DFT results

Formula  Space group  System  experiment  Method  Remark  Result
layered hexagonal MgMoN2  -  uniaxial strain ε = +0.8% along [11-20]  -  DD-r2SCANH  -  computed bandgap 1.19 eV
MgHgO2  R-3m  +2.4% uniaxial strain along [0001]  -  SevenNet-0 (machine-learned potential)  -  volume per atom 14.1 Å^3/atom
PtSeTe  P3m1  -  -  MS2  -  density of states within about 0.2 eV of the Fermi energy 0.318 states/eV per atom; average Fermi velocity 4.760 10⁵ m/s
CdBi3N  Pm-3m  -  -  HISS  -  volume per atom 23.9 Å^3/atom
ZrTiRuN3  P312  -  -  DFT-HSE06  -  density of states within about 0.4 eV of the Fermi energy 0.316 states/eV per atom
GaVO4  I-4  -  -  DFT-PBEsol  -  volume per atom 20.4 Å^3/atom
LaMn2Si2  I4/mmm  -  volume 17.96 Å³/atom (diffraction)  DFT-HSE06  doubtful  volume per atom 19.5 Å^3/atom
KBSiS4  I-4  -  -  DFT-PBEsol  doubtful  m_h* (harmonic average over directions) 1.144 m_e
BaSrAgGe  R3m  -  -  DFT-HSE06  -  computed bandgap 0.00 eV
CdAu2Sn  Pm  -  -  SevenNet-l3i5 (machine-learned potential)  doubtful: it relaxed to a cell whose proportions differ from the given one's by over 8%  volume per atom 22.3 Å^3/atom
ZrWFe2  P4/mmm  -  -  rMS-RPBEl  -  magnetic moment 0.52 Bohr magnetons per atom
CuAu-type CuInS2  -  -  CuInS2 (I-42d): highest zone-centre phonon 328 cm⁻¹ (infrared spectroscopy)  DFT (LDA)  without LO-TO splitting  top zone-centre optical mode 316 cm-1
Ga6P3Sb2As  Cm  -  -  DFT-HSE06  -  ρ_calc 4.907 g cm⁻³; nearest-neighbor distance averaged over all atoms 2.425 Å; length of lattice vector a 15.05 Å; length of lattice vector b 4.032 Å; lattice parameter c 9.618 Å; ∠(a, c) of the conventional cell 105.9 deg
Zr3NbAl2C2  P3m1  -  -  HSEsol  -  computed bandgap 0.00 eV
Ag2Si  R-3m  -  -  r2SCAN+rVV10  -  volume per atom 17.1 Å^3/atom
Nb2PtAu  I4/mmm  -  -  DFT-HSE06  -  volume per atom 16.5 Å^3/atom